Simulation summary

crystal, symmetry, system, theory, remark, result, lab value
InGaO3 (0001), R-3, t_film = 9.4 Å, vdW-DF-C09, -, calculated band gap 1.89 eV, "bulk InGaO3 (β-Ga2O3 type, C2/m): band gap = 3.3 eV (approximate)"
HfTi2N3, I4/mmm, "Zr incorporated on the Hf sublattice (Zr_{Hf}), on 1 of 5 sublattice sites", PET-MAD-S 1.6 (machine-learned potential), -, substitution energy 0.16 eV, -
ordered RuGe0.5Si0.5, P21, -, PBEsol, -, calculated band gap 0.15 eV, "RuGe0.5Si0.5 (alloy, P213): band gap = 0.2 eV (electrical transport)"
Hf5Si3, P63/mcm, "Nb incorporated on the Hf sublattice (Nb_{Hf}) (15-fold site), dopant: Nb, 5%", r2SCAN, -, density of states within about 0.4 eV of the Fermi level 0.493 states/eV per atom, -
RuNi2Si6, I4/mmm, -, PBEsol, doubtful: it includes the strain energy of another functional's geometry, formation energy -0.41 eV/atom, -
ScZnAlO4 (11-20), R3m, t_film = 6.5 Å, PBEsol, -, surface energy 0.41 J/m2, -
LaRhSi3, I4mm, "(100) surface, 8.5 Å film", r2SCAN, -, density of states within about 0.2 eV of the Fermi level 0.422 states/eV per atom, -
MnReGe2 (001), P21, t_film = 14.4 Å, PBEsol, -, density of states within about 0.2 eV of the Fermi level 0.667 states/eV per atom; spin polarisation near the Fermi level -17.08 %; largest spin moment on one atom 2.527 μB, -